Relaxed structures from a DFT study of interstitial B in PbZrO3 (Pbam)

They can include metastable forms and reference structures, such as a clean host or a free molecule. Learned potentials proposed many of the starting structures, and made any amorphous part.

A periodic cell (BO48Pb16Zr16, charge -3), relaxed in r2SCAN with forces of up to 0.13 eV/Å left:
81
Lattice="-5.9157 0 8.2202 5.9157 0 8.2202 0 11.8259 0" pbc="T T T"
O -0.057 8.861 1.663
Zr 1.436 4.47 2.033
O 0.252 2.724 2.054
Zr -1.425 7.385 2.066
O -0.138 5.796 2.209
O -0.185 11.677 2.333
Pb -1.791 4.227 4.032
Pb 1.143 1.675 4.119
O -1.41 1.781 4.124
O 1.647 4.122 4.125
Pb 1.816 7.34 4.121
O -1.664 7.753 4.108
O 1.247 9.988 4.106
Pb -1.224 10.397 4.277
O 2.896 5.979 5.723
O -3.023 0.078 5.789
O 3.105 11.595 5.789
O -3.114 6.077 5.909
O -0.08 11.767 5.956
O -0.041 5.847 6.121
Zr -4.382 10.421 6.108
Zr 4.319 1.417 6.162
O 0.277 2.741 6.191
Zr 1.473 4.471 6.244
Zr -1.429 7.338 6.16
Zr 1.539 10.341 6.158
Zr -1.508 1.461 6.339
O 3.233 3.204 6.313
O -0.172 8.962 6.274
O -2.726 3.141 6.364
O 2.789 8.715 6.369
O -3.082 8.863 6.416
Pb 1.599 1.488 8.015
O -2.074 0.845 8.189
O 4.779 1.282 8.21
Pb -4.615 1.641 8.184
O -4.596 4.453 8.202
Pb 4.381 4.511 8.177
O 2.064 5.056 8.157
O 4.203 7.052 8.194
O -1.66 7.412 8.214
Pb -4.124 7.581 8.227
Pb -1.236 10.098 8.216
O 1.222 10.515 8.203
O -4.692 10.735 8.202
Pb -1.578 4.367 8.294
Pb 1.783 7.494 8.267
Pb 4.777 10.256 8.252
B 0.12 2.828 9.08
O -3.089 8.846 10.024
O 2.916 8.874 10
Zr -1.55 1.435 10.136
O -2.784 3.14 10.095
O 3.27 3.225 10.12
O -0.082 8.918 10.097
Zr 1.493 4.461 10.151
O 2.794 0.175 10.278
Zr 4.395 1.442 10.271
O -0.045 5.854 10.301
Zr -1.402 7.364 10.285
Zr -4.413 10.402 10.302
Zr 1.514 10.387 10.281
O 0.073 2.876 10.543
O -3.099 6.041 10.496
O 2.844 6.085 10.574
O -3.033 11.815 10.61
O -0.115 11.77 10.587
O -1.563 1.746 12.339
O 1.745 4.16 12.302
Pb 1.801 7.392 12.305
O -1.673 7.739 12.304
O 1.455 9.997 12.303
Pb -1.368 10.521 12.269
Pb 1.178 1.529 12.415
Pb -1.778 4.197 12.357
O -0.051 11.798 13.993
O -0.113 5.806 14.208
O 0.216 2.746 14.339
Zr -1.421 7.381 14.341
Zr 1.453 4.467 14.357
O -0.105 8.926 14.658

A periodic cell (BO48Pb16Zr16, charge -2, atomic moments summing to 0.7 μB), relaxed in r2SCAN with forces of up to 0.13 eV/Å left:
81
Lattice="-5.9157 0 8.2202 5.9157 0 8.2202 0 11.8259 0" pbc="T T T"
O 0.016 8.822 1.68
Zr -1.455 1.453 2.038
Zr 1.444 4.431 2.031
O 0.225 2.708 2.082
Zr -1.397 7.357 2.067
O -0.229 5.701 2.218
O -0.347 11.58 2.165
Pb -1.647 4.202 4.029
Pb 1.575 1.523 4.052
O -1.692 1.779 4.111
O 1.682 4.126 4.096
O -1.622 7.644 4.09
O 1.257 10.111 4.078
Pb 1.807 7.339 4.278
Pb -1.241 10.303 4.329
O 3.007 5.913 5.74
O -3.016 0.001 5.791
O 3.034 11.714 5.929
O -0.059 11.813 5.921
O 0.135 6.012 6.006
O -3.058 6.071 6.089
Zr -1.47 1.434 6.227
Zr 1.463 4.426 6.18
Zr -1.382 7.346 6.152
O 2.752 8.691 6.22
O -0.195 9.031 6.213
Zr -4.395 10.314 6.16
Zr 1.546 10.34 6.162
O -0.01 2.965 6.327
O -3.057 8.843 6.257
O -2.942 2.982 6.363
O 3.067 3.083 6.355
O 1.963 4.985 8.137
O -1.969 0.917 8.157
Pb 1.581 1.395 8.182
O 4.494 1.395 8.191
Pb 4.287 4.379 8.189
O -4.57 4.709 8.192
O 4.243 7.109 8.177
Pb -4.071 7.204 8.174
O -1.657 7.38 8.202
O 1.238 10.585 8.188
O -4.633 10.728 8.181
Pb -4.281 1.357 8.341
Pb -1.452 4.256 8.296
Pb 1.791 7.384 8.347
Pb -1.257 10.125 8.3
Pb 4.672 10.27 8.419
B 0.157 2.804 9.378
O -2.83 3.135 9.917
O 0.038 8.82 10.039
O 3.077 9.065 9.979
O 3.307 3.335 10.149
O -2.875 9.045 10.084
Zr -1.526 1.396 10.232
Zr 1.511 4.51 10.234
O 2.622 0.325 10.276
O -0.124 5.792 10.309
O -3.168 6.118 10.334
Zr -1.42 7.36 10.289
Zr -4.419 10.291 10.277
Zr 1.507 10.339 10.264
O -3.411 0.303 10.375
O 2.722 6.284 10.37
O -0.303 11.623 10.451
O 0.101 2.841 10.786
O -1.943 1.771 12.297
O 1.863 4.485 12.318
O -1.621 7.716 12.29
O 1.303 10.138 12.281
Pb -1.203 10.299 12.44
Pb 1.634 1.344 12.453
Pb -1.637 4.223 12.477
Pb 1.757 7.212 12.462
O 0.014 0.082 13.979
O -0.044 3.007 14.129
O 0.047 5.973 14.117
Zr -1.476 1.432 14.357
Zr 1.46 4.385 14.383
Zr -1.397 7.358 14.368
O -0.189 9.043 14.478

A periodic cell (BO48Pb16Zr16, charge -5), relaxed in r2SCAN with forces of up to 0.17 eV/Å left:
81
Lattice="-5.9157 0 8.2202 5.9157 0 8.2202 0 11.8259 0" pbc="T T T"
O -0.127 3.166 1.703
O -0.152 8.959 1.831
O 0.057 6.036 2.036
Zr -1.409 7.395 2.027
Zr 1.443 10.314 2.016
O -0.042 11.785 2.389
Pb 1.815 7.382 3.872
O -1.088 1.913 4.023
Pb -1.429 4.225 3.991
O 1.107 4.306 4.072
O -1.644 7.551 4.074
O 1.382 10.032 4.125
Pb -1.185 10.471 4.203
Pb 1.352 1.549 4.38
O 0.036 0.043 5.694
O 3.011 3.048 5.828
O 2.884 5.939 5.903
Zr -1.587 1.492 6.127
Zr -4.36 4.298 6.123
Zr 1.466 4.42 6.124
O -3.115 6.118 6.059
Zr -1.447 7.394 6.099
O 2.769 0.21 6.213
O -2.299 3.54 6.215
O -0.181 5.762 6.245
Zr 1.543 10.361 6.169
O 0.293 2.682 6.261
O -0.166 9.02 6.317
O -2.401 11.322 6.269
O -3.048 8.797 6.413
O 3.01 8.99 6.389
Pb -4.312 7.353 7.836
Pb -4.582 1.339 8.011
Pb -1.482 4.633 8.033
Pb -1.435 10.2 8.018
Pb 4.627 10.152 7.953
Pb 1.464 1.392 8.093
O -1.098 1.292 8.159
O 3.935 1.816 8.173
Pb 4.363 4.188 8.228
O 1.526 4.42 8.236
O -4.106 4.57 8.175
O -1.67 7.134 8.213
O 4.138 7.227 8.202
O -4.553 10.642 8.179
O 1.119 10.706 8.226
Pb 1.766 7.255 8.492
Zr -1.932 1.446 9.96
O 2.77 8.834 10.009
O 2.998 0.009 10.245
Zr 4.494 1.441 10.188
Zr -4.452 4.466 10.216
Zr -1.422 7.377 10.248
O -3.17 8.698 10.217
O -0.169 9.01 10.17
Zr 1.444 4.286 10.32
O 0.014 5.936 10.278
O 2.78 6.043 10.294
Zr 1.54 10.398 10.283
O 3.057 3.102 10.387
O -2.884 3.127 10.466
O -2.872 11.611 10.461
O 0.05 2.672 10.623
O -2.989 5.944 10.63
O -0.05 0.271 10.718
B -0.007 1.487 11.573
O -1.338 1.589 12.24
Pb -1.285 10.328 12.153
O 1.483 4.716 12.33
Pb 1.67 7.083 12.299
O -1.613 7.686 12.345
O 1.273 10.023 12.299
Pb -1.569 4.161 12.455
Pb 1.75 1.459 13.111
Zr 1.535 10.446 14.289
O -0.523 11.314 14.254
O 0.068 5.989 14.389
Zr -1.433 7.312 14.367
Zr -1.283 1.423 14.465
O -0.336 3.347 14.546
O 0.016 8.793 14.749

A periodic cell (BO48Pb16Zr16, charge -4, atomic moments summing to 0.6 μB), relaxed in r2SCAN with forces of up to 0.21 eV/Å left:
81
Lattice="-5.9157 0 8.2202 5.9157 0 8.2202 0 11.8259 0" pbc="T T T"
O -0.105 3.155 1.666
O -0.158 8.963 1.819
Zr -1.409 7.393 2.036
Zr 1.44 10.308 2.029
O 0.061 6.033 2.055
O -0.04 11.789 2.389
Pb 1.821 7.372 3.901
O -1.062 1.932 4.017
Pb -1.414 4.251 3.993
O 1.107 4.29 4.077
O -1.656 7.566 4.084
O 1.378 10.032 4.127
Pb -1.191 10.453 4.189
Pb 1.345 1.543 4.372
O 0.012 0.033 5.71
O 3.048 3.068 5.836
O 2.875 5.958 5.897
O -3.138 6.141 6.041
Zr -1.582 1.506 6.105
Zr 1.477 4.419 6.123
Zr -1.45 7.392 6.112
O 2.765 0.211 6.202
O -2.34 3.533 6.202
Zr -4.366 4.358 6.16
O -0.19 5.757 6.238
Zr 1.543 10.358 6.166
O -2.492 11.353 6.175
O 0.291 2.688 6.272
O -0.177 9.021 6.322
O 3.014 8.986 6.396
O -3.058 8.801 6.457
Pb -4.296 7.348 7.91
Pb -4.618 1.306 8.016
Pb -1.469 4.623 8.04
Pb 4.6 10.146 7.975
Pb -1.435 10.257 7.98
O -1.136 1.266 8.137
Pb 1.455 1.391 8.092
O 3.927 1.804 8.168
Pb 4.364 4.166 8.208
O 1.544 4.435 8.232
O -4.052 4.627 8.199
O -1.684 7.097 8.223
O 4.131 7.221 8.212
O -4.539 10.67 8.198
O 1.129 10.713 8.218
Pb 1.766 7.247 8.484
Zr -1.942 1.449 9.951
O 2.762 8.83 10.019
Zr 4.494 1.444 10.185
Zr -4.451 4.466 10.226
O -3.166 8.695 10.215
O -0.185 9.035 10.169
O 2.996 0.013 10.267
Zr 1.451 4.291 10.311
O 0.02 5.937 10.287
O 2.781 6.039 10.321
Zr -1.421 7.378 10.257
Zr 1.537 10.397 10.265
O 3.07 3.11 10.386
O -2.874 3.134 10.489
O -2.883 11.621 10.461
O 0.048 2.672 10.59
O -0.065 0.271 10.674
O -2.974 5.938 10.669
B -0.003 1.478 11.525
Pb -1.306 10.335 12.124
O -1.311 1.585 12.234
O 1.477 4.653 12.344
Pb 1.673 7.067 12.285
O 1.298 10.132 12.31
Pb -1.572 4.151 12.406
O -1.592 7.697 12.357
Pb 1.785 1.486 13.015
Zr 1.499 10.377 14.324
O -0.525 11.291 14.25
O 0.061 5.964 14.422
Zr -1.432 7.306 14.376
Zr -1.285 1.394 14.462
O -0.232 3.271 14.578
O 0.036 8.779 14.777

A periodic cell (BO48Pb16Zr16, charge -2, net moment 1 μB), relaxed in HSE06:
81
Lattice="-5.9157 0 8.2202 5.9157 0 8.2202 0 11.8259 0" pbc="T T T"
O -0.002 8.838 1.733
Zr -1.462 1.444 2.037
O -0.341 11.602 2.016
O 0.178 2.746 2.069
Zr 1.432 4.375 2.052
Zr -1.381 7.318 2.075
O -0.164 5.75 2.151
Pb 1.629 1.411 4.084
O -1.646 1.704 4.091
Pb -1.685 4.116 4.081
O 1.634 4.203 4.103
O -1.638 7.534 4.094
O 1.206 10.254 4.075
Pb 1.888 7.344 4.248
Pb -1.239 10.257 4.399
O 2.928 6.001 5.806
O 2.908 0.013 5.927
O -3.102 0.078 5.875
O -0.135 11.766 5.987
O 0.059 5.95 6.112
O 2.824 8.783 6.117
O -2.95 8.94 6.129
Zr -1.478 1.435 6.21
O -2.907 3.036 6.184
Zr 1.434 4.43 6.161
O -3.108 6.122 6.158
Zr -1.396 7.338 6.166
O -0.156 8.994 6.159
Zr -4.388 10.273 6.172
Zr 1.554 10.332 6.152
O 0.016 2.93 6.343
O 3.129 3.169 6.261
O 1.976 4.925 8.135
O -1.982 1.042 8.158
Pb 1.535 1.405 8.223
O 4.422 1.605 8.179
Pb 4.274 4.221 8.192
O -4.529 4.662 8.182
Pb -4.089 7.082 8.243
O 4.239 7.267 8.17
O -1.678 7.5 8.202
O 1.226 10.529 8.177
O -4.541 10.663 8.185
Pb -4.269 1.238 8.31
Pb 1.848 7.274 8.283
Pb -1.209 10.123 8.297
Pb -1.432 4.248 8.358
Pb 4.633 10.185 8.526
B 0.162 2.817 9.443
O -2.816 3.154 9.987
O 3.108 9.122 10.04
O 0.007 8.873 10.111
O 2.634 0.315 10.188
Zr -1.526 1.419 10.245
O 3.27 3.326 10.218
Zr 1.518 4.519 10.234
O -0.105 5.815 10.189
O -2.879 9.044 10.201
Zr 1.526 10.34 10.242
O -3.153 6.122 10.264
O 2.727 6.303 10.293
Zr -1.409 7.359 10.265
Zr -4.408 10.276 10.281
O -3.397 0.297 10.366
O -0.307 11.653 10.407
O 0.1 2.885 10.835
O -1.94 1.742 12.307
O 1.84 4.671 12.319
O -1.616 7.621 12.274
O 1.304 10.338 12.27
Pb -1.133 10.242 12.371
Pb 1.568 1.218 12.49
Pb -1.637 4.191 12.548
Pb 1.791 7.126 12.463
O -0.038 0.057 14.053
O -0.007 2.965 14.09
O -0.025 5.894 14.159
Zr -1.49 1.412 14.362
Zr 1.449 4.366 14.388
Zr -1.376 7.355 14.362
O -0.099 8.97 14.366

A periodic cell (BO48Pb16Zr16, charge -3), relaxed in HSE06 with forces of up to 0.18 eV/Å left:
81
Lattice="-5.9157 0 8.2202 5.9157 0 8.2202 0 11.8259 0" pbc="T T T"
O -0.085 8.883 1.697
Zr 1.433 4.476 2.024
O 0.244 2.739 2.058
Zr -1.414 7.376 2.063
O -0.115 5.816 2.176
O -0.166 11.699 2.304
Pb -1.824 4.191 4.046
Pb 1.108 1.7 4.114
O -1.398 1.766 4.11
O 1.636 4.133 4.126
Pb 1.862 7.331 4.116
O -1.664 7.714 4.106
O 1.245 10.029 4.104
Pb -1.164 10.387 4.273
O 2.897 5.981 5.74
O -3.031 0.067 5.803
O 3.095 11.606 5.824
O -3.105 6.072 5.928
O -0.083 11.764 5.958
O -0.029 5.862 6.128
Zr -4.382 10.41 6.099
Zr 4.312 1.407 6.17
O 0.257 2.764 6.215
Zr 1.462 4.482 6.228
Zr -1.421 7.335 6.16
Zr 1.549 10.339 6.161
Zr -1.533 1.441 6.318
O -2.74 3.114 6.32
O 3.218 3.19 6.298
O 2.785 8.717 6.341
O -0.181 8.967 6.256
O -3.092 8.857 6.396
Pb 1.567 1.527 8.036
O -2.026 0.881 8.178
O 4.775 1.333 8.209
Pb -4.644 1.661 8.195
O -4.583 4.402 8.203
Pb 4.331 4.5 8.18
O 2.051 5.019 8.15
O 4.194 7.078 8.19
O -1.67 7.433 8.212
Pb -4.075 7.598 8.231
Pb -1.202 10.111 8.206
O 1.216 10.501 8.199
O -4.695 10.694 8.196
Pb -1.574 4.341 8.313
Pb 1.822 7.483 8.261
Pb 4.809 10.227 8.258
B 0.114 2.84 9.126
O -3.096 8.846 10.029
O 2.888 8.853 10.024
Zr -1.542 1.437 10.137
O -2.789 3.128 10.123
O 3.248 3.205 10.122
O -0.101 8.933 10.095
Zr 1.483 4.461 10.163
O 2.809 0.156 10.262
Zr 4.389 1.429 10.265
O -0.037 5.866 10.28
Zr -1.391 7.368 10.282
Zr -4.401 10.412 10.296
Zr 1.52 10.385 10.281
O -3.094 6.039 10.476
O 2.858 6.073 10.546
O 0.069 2.887 10.587
O -3.034 11.819 10.569
O -0.118 11.769 10.581
O 1.745 4.192 12.308
Pb 1.845 7.371 12.301
O -1.67 7.711 12.3
O 1.414 10.024 12.302
Pb -1.328 10.545 12.272
Pb 1.151 1.54 12.443
O -1.552 1.723 12.354
Pb -1.796 4.158 12.363
O -0.054 11.804 14.006
O -0.095 5.822 14.228
O 0.216 2.755 14.332
Zr -1.41 7.378 14.337
Zr 1.45 4.474 14.371
O -0.126 8.936 14.64

A periodic cell (BO48Pb16Zr16, charge -4, net moment 1 μB), relaxed in HSE06 with forces of up to 0.12 eV/Å left:
81
Lattice="-5.9157 0 8.2202 5.9157 0 8.2202 0 11.8259 0" pbc="T T T"
O -0.113 3.149 1.692
O -0.139 8.95 1.865
O 0.036 6.013 2.032
Zr -1.389 7.393 2.04
Zr 1.447 10.314 2.033
O -0.054 11.791 2.373
Pb 1.865 7.375 3.874
O -1.08 1.909 4.027
Pb -1.433 4.205 3.989
O 1.149 4.322 4.081
O -1.661 7.532 4.086
O 1.359 10.082 4.131
Pb -1.145 10.464 4.188
Pb 1.298 1.546 4.39
O 0.007 0.04 5.737
O 3.044 3.072 5.854
O 2.875 5.958 5.943
Zr -1.597 1.5 6.125
Zr 1.472 4.431 6.133
O -3.127 6.139 6.072
Zr -1.437 7.389 6.11
O 2.773 0.203 6.205
O 0.286 2.698 6.249
O -2.366 3.517 6.199
Zr -4.386 4.372 6.163
Zr 1.558 10.363 6.169
O -2.494 11.353 6.193
O -0.197 5.758 6.251
O -0.183 9.026 6.309
O -3.064 8.797 6.427
O 3.012 8.993 6.378
Pb -4.269 7.358 7.893
Pb 4.638 10.13 7.944
Pb -1.426 10.248 7.949
Pb -4.619 1.292 7.985
Pb -1.506 4.633 8.014
O -1.136 1.299 8.145
Pb 1.44 1.395 8.08
O 3.936 1.796 8.172
Pb 4.371 4.134 8.214
O 1.528 4.39 8.239
O -4.081 4.619 8.198
O -1.68 7.144 8.222
O 4.144 7.266 8.216
O -4.554 10.636 8.195
O 1.137 10.697 8.219
Pb 1.814 7.274 8.495
Zr -1.942 1.448 9.955
O 2.762 8.834 10.034
Zr 4.478 1.435 10.188
Zr -4.468 4.466 10.229
O -3.153 8.719 10.247
O -0.172 9.024 10.19
O 2.983 0.016 10.263
Zr 1.45 4.304 10.31
O 0.01 5.929 10.293
O 2.777 6.048 10.299
Zr -1.405 7.378 10.255
Zr 1.547 10.397 10.264
O 3.064 3.111 10.388
O -2.892 11.635 10.442
O -2.885 3.127 10.468
O 0.049 2.681 10.602
O -2.991 5.954 10.63
O -0.07 0.286 10.681
B -0.01 1.495 11.523
Pb -1.275 10.341 12.112
O -1.31 1.595 12.232
O 1.521 4.662 12.349
Pb 1.713 7.051 12.285
O 1.291 10.159 12.311
Pb -1.619 4.117 12.4
O -1.602 7.661 12.358
Pb 1.774 1.472 13.015
O -0.526 11.291 14.246
Zr 1.508 10.37 14.322
O 0.063 5.968 14.424
Zr -1.433 7.296 14.376
Zr -1.285 1.39 14.466
O -0.231 3.266 14.584
O 0.031 8.775 14.751

A periodic cell (BO48Pb16Zr16, charge -5), relaxed in HSE06 with forces of up to 0.15 eV/Å left:
81
Lattice="-5.9157 0 8.2202 5.9157 0 8.2202 0 11.8259 0" pbc="T T T"
O -0.137 3.151 1.737
O -0.124 8.938 1.897
O 0.016 5.999 2.01
Zr -1.388 7.396 2.035
Zr 1.45 10.327 2.017
O -0.066 11.781 2.359
Pb 1.858 7.406 3.818
O -1.113 1.882 4.034
Pb -1.447 4.173 3.983
O 1.159 4.337 4.08
O -1.654 7.504 4.081
O 1.353 10.092 4.129
Pb -1.128 10.476 4.195
Pb 1.311 1.552 4.397
O 0.031 0.051 5.723
O 2.996 3.04 5.842
O 2.896 5.922 5.969
Zr -4.38 4.301 6.126
Zr 1.461 4.435 6.136
O -3.1 6.107 6.108
Zr -1.434 7.393 6.1
Zr -4.368 10.443 6.068
O 2.775 0.205 6.21
Zr -1.6 1.484 6.154
O 0.29 2.691 6.232
O -2.323 3.522 6.215
Zr 1.564 10.367 6.172
O -0.189 5.762 6.258
O -0.172 9.026 6.298
O -2.411 11.321 6.285
O -3.06 8.787 6.378
O 3.012 8.998 6.359
Pb -4.308 7.351 7.797
Pb 4.669 10.14 7.913
Pb -4.567 1.338 7.975
Pb -1.522 4.651 7.997
Pb -1.423 10.187 7.984
Pb 1.457 1.397 8.086
O -1.09 1.321 8.172
O 3.948 1.799 8.177
Pb 4.387 4.158 8.245
O 1.494 4.367 8.244
O -4.158 4.534 8.169
O -1.654 7.197 8.21
O 4.157 7.279 8.209
O -4.567 10.604 8.176
O 1.132 10.693 8.226
Pb 1.817 7.274 8.511
Zr -1.929 1.454 9.963
O 2.769 8.84 10.032
O 2.971 0.015 10.248
Zr 4.471 1.428 10.19
Zr -4.463 4.462 10.222
Zr -1.404 7.375 10.239
O -0.158 8.998 10.192
Zr 1.444 4.298 10.319
O 0.002 5.925 10.287
O 2.778 6.047 10.269
O -3.151 8.736 10.266
Zr 1.547 10.394 10.282
O -2.891 3.122 10.436
O 3.054 3.111 10.39
O -2.883 11.633 10.439
O 0.062 2.678 10.636
O -3.018 5.971 10.562
O -0.064 0.287 10.733
B -0.02 1.505 11.571
Pb -1.242 10.337 12.142
O -1.337 1.611 12.243
O 1.538 4.725 12.335
Pb 1.712 7.064 12.301
O -1.621 7.633 12.344
O 1.263 10.06 12.303
Pb -1.617 4.125 12.466
Pb 1.736 1.463 13.128
O -0.516 11.325 14.258
O 0.076 6.005 14.392
Zr -1.442 7.296 14.365
Zr -1.276 1.428 14.474
O -0.359 3.36 14.531
O 0.009 8.789 14.717

A periodic cell (BO48Pb16Zr16, charge -2, net moment 1 μB), relaxed in DD-RSH-CAM:
81
Lattice="-5.9157 0 8.2202 5.9157 0 8.2202 0 11.8259 0" pbc="T T T"
O -0.026 8.898 1.803
O -0.264 11.689 1.881
Zr -1.465 1.454 2.041
O 0.112 2.839 2.017
O -0.057 5.865 2.019
Zr 1.4 4.365 2.061
Zr -1.375 7.319 2.076
O -1.604 1.672 4.073
O 1.626 4.489 4.108
O -1.647 7.457 4.089
O 1.305 10.511 4.057
Pb 1.654 1.108 4.151
Pb -1.739 4.052 4.157
Pb 1.882 7.239 4.297
Pb -1.346 10.218 4.507
O -3.085 0.072 5.865
O 2.868 0.044 5.956
O -2.93 3.043 6.02
O 2.892 6.095 5.956
O 2.872 8.841 6.02
O -2.884 9.017 6.029
O -0.091 8.954 6.002
O -0.161 11.754 6.042
Zr -1.486 1.426 6.209
O 3.084 3.16 6.191
Zr 1.413 4.393 6.156
O 0.054 5.952 6.18
O -3.09 6.141 6.17
Zr -1.385 7.325 6.175
Zr -4.409 10.273 6.168
Zr 1.534 10.288 6.172
O -0.023 2.949 6.314
O -2.045 1.203 8.143
O 1.971 4.87 8.128
O 4.32 1.687 8.171
Pb 4.252 4.136 8.178
O -4.439 4.628 8.177
Pb 1.882 7.173 8.204
O 4.25 7.43 8.171
O -1.619 7.607 8.192
O 1.278 10.415 8.181
O -4.429 10.614 8.175
Pb -4.33 1.159 8.328
Pb 1.52 1.354 8.263
Pb -4.138 6.989 8.26
Pb -1.449 4.242 8.399
Pb -1.277 10.088 8.439
Pb 4.549 10.154 8.596
B 0.153 2.833 9.457
O 2.671 0.28 10.149
O -0.09 5.83 10.139
O 3.108 9.135 10.126
Zr -1.526 1.407 10.233
O -2.771 3.232 10.159
O 3.225 3.299 10.249
Zr 1.531 4.511 10.24
O -3.108 6.14 10.183
O 2.771 6.268 10.244
O -0.052 8.928 10.221
O -2.85 9.083 10.215
Zr 1.514 10.341 10.248
O -3.358 0.288 10.314
Zr -1.412 7.32 10.251
Zr -4.42 10.265 10.274
O -0.286 11.676 10.272
O 0.101 2.888 10.838
O -1.874 1.678 12.316
O 1.797 4.722 12.323
O -1.612 7.571 12.271
Pb -1.166 10.066 12.333
O 1.292 10.456 12.271
Pb -1.715 4.054 12.426
Pb 1.539 1.17 12.534
Pb 1.85 7.107 12.452
O -0.033 2.971 14.142
O 0.006 0.089 14.189
O 0.016 5.933 14.265
O -0.08 8.972 14.267
Zr -1.485 1.393 14.37
Zr 1.406 4.361 14.374
Zr -1.358 7.346 14.37

A periodic cell (BO48Pb16Zr16, charge -3), relaxed in DD-RSH-CAM:
81
Lattice="-5.9157 0 8.2202 5.9157 0 8.2202 0 11.8259 0" pbc="T T T"
O -0.03 8.857 1.774
O -0.121 5.787 2.044
O -0.281 11.639 1.962
O 0.316 2.647 2.062
Zr -1.387 7.321 2.073
Zr 1.472 10.358 2.083
Pb 1.401 1.696 3.916
O -1.392 1.691 4.061
Pb -1.747 4.112 4.128
O 1.528 4.157 4.094
O -1.66 7.461 4.088
O 1.25 10.273 4.076
Pb 1.833 7.455 4.383
Pb -1.253 10.22 4.485
O -3.052 0.045 5.868
O -2.996 2.957 5.888
O 2.89 6.035 5.854
O 3.133 11.606 5.987
O -0.164 11.715 6.036
Zr 4.333 1.381 6.15
O 0.057 5.953 6.135
O -3.102 6.087 6.112
O 2.751 8.752 6.073
O -2.975 8.924 6.104
O -0.146 8.936 6.056
Zr -1.493 1.42 6.185
O 3.137 3.165 6.224
Zr -4.453 4.457 6.205
Zr 1.447 4.451 6.15
Zr -1.415 7.309 6.189
Zr -4.375 10.307 6.157
Zr 1.549 10.391 6.173
O 0.015 2.928 6.377
O -2.009 1.338 8.126
O 1.969 4.875 8.13
O 4.228 7.368 8.15
Pb 1.482 1.461 8.22
O 4.498 1.705 8.184
Pb 4.288 4.184 8.171
O -4.585 4.335 8.18
O -1.663 7.537 8.209
O 1.215 10.344 8.184
O -4.625 10.541 8.161
Pb 1.874 7.271 8.296
Pb -4.337 1.375 8.397
Pb -1.39 4.162 8.406
Pb -1.137 10.131 8.418
Pb -4.013 7.443 8.462
Pb 4.664 10.153 8.51
B 0.184 2.8 9.484
O 2.724 0.234 10.124
O -2.803 3.161 10.144
O -3.03 8.936 10.079
O -0.06 8.882 10.129
O 3.05 9.057 10.091
Zr 4.41 1.415 10.245
Zr -4.452 4.455 10.231
Zr 1.523 4.482 10.218
O -0.074 5.842 10.208
O -3.142 6.102 10.172
O -3.37 0.298 10.254
Zr -1.507 1.43 10.253
O 3.315 3.308 10.266
O 2.771 6.256 10.253
Zr -1.374 7.334 10.296
Zr 1.54 10.359 10.276
O -0.312 11.624 10.276
O 0.122 2.885 10.915
O -1.862 1.683 12.327
O 1.802 4.711 12.286
O -1.663 7.614 12.273
O 1.256 10.303 12.27
Pb 1.847 7.111 12.412
Pb -1.516 4.059 12.488
Pb -1.138 10.256 12.495
Pb 1.427 1.433 12.685
O 0.026 2.967 14.007
O 0.007 0.126 14.073
O -0.044 5.887 14.207
Zr -1.387 7.341 14.349
O -0.174 9.022 14.322

A periodic cell (BO48Pb16Zr16, charge -4, net moment 1 μB), relaxed in DD-RSH-CAM:
81
Lattice="-5.9157 0 8.2202 5.9157 0 8.2202 0 11.8259 0" pbc="T T T"
O -0.157 3.143 1.88
Zr 1.426 4.463 1.996
O 0.018 5.99 2.067
Zr -1.373 7.398 2.05
O -0.062 8.905 2.063
O -0.071 11.768 2.341
Pb 1.828 7.413 3.698
Pb -1.565 4.113 3.93
O -1.144 1.8 4.051
O 1.458 4.451 4.098
O -1.719 7.414 4.104
O 1.369 10.175 4.144
Pb -1.083 10.432 4.198
Pb 1.224 1.527 4.416
O 0.044 0.058 5.791
O 2.992 3.027 5.935
Zr -1.433 7.388 6.101
Zr -4.374 10.35 6.09
Zr -1.619 1.435 6.161
O 0.222 2.768 6.165
O -2.458 3.425 6.183
Zr 1.448 4.417 6.152
O -0.185 9.051 6.214
Zr 1.58 10.349 6.156
O -2.464 11.288 6.225
O 2.798 0.175 6.281
O -0.172 5.773 6.271
O 2.897 5.96 6.253
O -2.984 6.003 6.442
O -3.111 8.716 6.352
O 3.048 8.995 6.36
Pb -1.616 4.643 7.843
Pb -4.35 7.361 7.791
Pb 4.638 10.132 7.844
Pb -4.555 1.342 7.982
Pb -1.358 10.14 7.963
O -1.09 1.342 8.147
Pb 1.512 1.316 8.07
O 3.991 1.81 8.196
Pb 4.423 4.116 8.216
O -4.335 4.374 8.178
O 4.24 7.38 8.235
O -1.467 7.471 8.223
O -4.555 10.592 8.192
O 1.147 10.642 8.225
O 1.489 4.39 8.279
Pb 1.918 7.126 8.326
Zr -1.956 1.453 9.909
O 2.774 8.805 10.142
O 2.936 0.047 10.192
Zr 4.472 1.401 10.206
O 2.8 6.038 10.223
Zr -1.395 7.381 10.217
Zr -4.464 10.348 10.228
Zr 1.416 4.289 10.305
O -3.104 8.788 10.343
O -0.187 9.095 10.334
Zr 1.591 10.348 10.276
O -2.897 3.126 10.404
O 3.041 3.109 10.429
O -3.033 6.038 10.365
O 0.074 5.991 10.375
O -2.882 11.637 10.441
O -0.146 0.344 10.719
O 0.027 2.721 10.664
B -0.087 1.542 11.549
Pb 1.675 7.092 12.038
Pb -1.293 10.398 12.016
O -1.37 1.653 12.257
O 1.684 4.741 12.345
O 1.344 10.262 12.314
Pb -1.807 4.061 12.393
O -1.664 7.512 12.352
Pb 1.744 1.447 13.016
Zr -1.443 7.295 14.336
O -0.47 11.356 14.299
Zr 1.459 4.379 14.359
O 0.154 6.054 14.435
Zr -1.278 1.429 14.466
O -0.336 3.34 14.472
O 0.018 8.798 14.696
